r2SCAN+U predicts that Cu₂NiHfO₆ [R3, No. 146] has a shear modulus of 82 GPa and a Young's modulus of 216 GPa. r2SCAN meta-GGA predicts that HfRuPo [F4̄3m, No. 216] has a shear modulus of 50 GPa and a Young's modulus of 134 GPa. r2SCAN meta-GGA predicts that Ru₃Ir [P6₃/mmc, No. 194] has a shear modulus of 218 GPa and a Young's modulus of 542 GPa. r2SCAN meta-GGA predicts that BaBe₄O₅ [C2, No. 5] has a shear modulus of 86 GPa and a Young's modulus of 217 GPa. r2SCAN meta-GGA predicts that FeCr₃Te₆ [P3̄1c, No. 163] has a shear modulus of 24 GPa and a Young's modulus of 61 GPa. r2SCAN meta-GGA gives CoPdGa2 [Fm-3m] a shear modulus of 44 GPa and a Young's modulus of 121 GPa. r2SCAN meta-GGA predicts that Cs₄(CN)Cl₃ [Aem2, No. 39] has a shear modulus of 9 GPa and a Young's modulus of 22 GPa. r2SCAN meta-GGA predicts that CrMn₄C₃ [Cmcm, No. 63] has a shear modulus of 109 GPa and a Young's modulus of 268 GPa. r2SCAN+rVV10 predicts that Sr₂PtPI [R3m, No. 160] has a shear modulus of 27 GPa and a Young's modulus of 67 GPa. r2SCAN meta-GGA gives HfO2 [Pa-3] a shear modulus of 112 GPa and a Young's modulus of 294 GPa. Experimentally, HfO2 (P21/c) has a shear modulus of 109.2 GPa (powder, sonic resonance at room temperature). Experimentally, HfO2 (monoclinic, P21/c) has a Young's modulus of 240 GPa (298 K). r2SCAN+U gives jacobsite (Mn ferrite) a shear modulus of 65 GPa and a Young's modulus of 173 GPa. r2SCAN meta-GGA gives Ba₂CoN [I4/mcm, No. 140] a shear modulus of 20 GPa and a Young's modulus of 53 GPa. r2SCAN meta-GGA gives α-NiS [P63/mmc] a shear modulus of 51 GPa and a Young's modulus of 133 GPa. r2SCAN meta-GGA predicts that Y2(CN2)3 [R-3c] has a shear modulus of 22 GPa and a Young's modulus of 61 GPa. r2SCAN meta-GGA predicts that LiFe₃Pd₄Al₈ [Pm3̄m, No. 221] has a shear modulus of 73 GPa and a Young's modulus of 186 GPa. r2SCAN meta-GGA gives Y3Fe2Si4 [Amm2] a shear modulus of 65 GPa and a Young's modulus of 161 GPa.